LaInS2 (space group No. 166), ε_biax = -1.5% in the (0001) plane by HSE06 -> computed Eg 2.14 eV
Ga4Bi3N (space group No. 221) by PET-OMat-S (machine-learned potential) -> compression modulus 48 GPa
LiH3N3C3S3Cl (space group R3m) by r²SCAN -> atomic volume 16.3 Å^3/atom
AgNiSn (space group No. 216) by PBEsol -> lowest ω_opt(Γ) (< 0 if imaginary) 138.2 cm^-1
Mo2CrN (space group P63/mmc) by WC (remark: doubtful: the result may owe much to the strain of another method's geometry) -> largest on-site spin moment 2.089 Bohr magnetons
CsCd4N2As (space group No. 123) by optPBE-vdW -> formation energy 0.27 eV atom⁻¹
Ni3In (space group Pm-3m), spins alternating (111) planes by r²SCAN -> largest on-site spin moment 0.007 Bohr magnetons
Sr2LaNbO6 (space group C2/m), on the lattice of Ba2LaNbO6 by mBJ -> computed Eg 4.05 eV
MgSiO3 post-perovskite (space group No. 63), uniaxially strained by +2.4% along [100], zero transverse strain by r²SCAN+D3(BJ) -> computed direct band gap 5.740 eV [observed: unstrained MgSiO3 (enstatite, Pbca): band gap = 8.8 eV (300 K, normal-incidence specular reflectance)]
Rb2Au6SnSi (space group No. 160) by r²SCAN -> energy at which optical absorption first reaches 10 per micrometre 0.863 eV, spectral reflectance at 589 nm 42.87 %, RI at 589 nm 2.951, absorption index k at 589 nm 2.248, absorption index k at 193 nm 1.398
monoclinic In2Ge2O7 by r²SCAN -> atomic volume 13.0 Å^3/atom [observed: volume = 12.54 Å³/atom (diffraction)]
Cu by BEEF-vdW -> atomic volume 12.3 Å^3/atom [observed: volume = 11.83 Å³/atom (diffraction)]
K3Rb3H4F2 (space group No. 5) by HSE06 -> computed direct band gap 4.778 eV, directional harmonic mean hole mass ⟨1/mh*⟩⁻¹ 1.524 mₑ
Zn7S3Te4 (space group R3m) by SevenNet-0 (machine-learned potential) -> formation energy -0.56 eV atom⁻¹
MgIr2O6 (space group No. 136) by MACE-MPA-0 (machine-learned potential) -> compression modulus 186 GPa
Ru5CoNi2 (space group I4/mmm), at 8 GPa by LDA (VWN) -> density of states within about 0.2 eV of the Fermi energy 1.204 states/eV per atom, spin polarization P close to the Fermi level -7.33 %, largest on-site spin moment 1.018 Bohr magnetons